SrAl2Si2 (P-3m1): calculated and measured properties

### Lattice constant c
| source | value | notes |
|---|---|---|
| experiment | 7.41 Å | single crystal, 90 K, single-crystal diffraction |
| PBE | 7.437 Å | calculated |
| PBEsol | 7.329 Å | calculated |
| r2SCAN | 7.443 Å | calculated |

### Lattice constant a
| source | value | notes |
|---|---|---|
| experiment | 4.183 Å | single crystal, 90 K, single-crystal diffraction |
| PBEsol | 4.178 Å | calculated |
| PBE | 4.208 Å | calculated |
| r2SCAN | 4.188 Å | calculated |

### Melting point
| source | value | notes |
|---|---|---|
| experiment | 1293 K | thermal analysis |
| r2SCAN | 1296 K | calculated |

### Bulk modulus
| source | value | notes |
|---|---|---|
| experiment | 64 GPa | alpha, trigonal CaAl2Si2-type, powder, 300 K, high-pressure synchrotron XRPD |
| PET-OMAD-S (machine-learned potential) | 57.55 GPa | calculated |
| PBEsol | 62.4 GPa | calculated |
| r2SCAN | 64 GPa | calculated |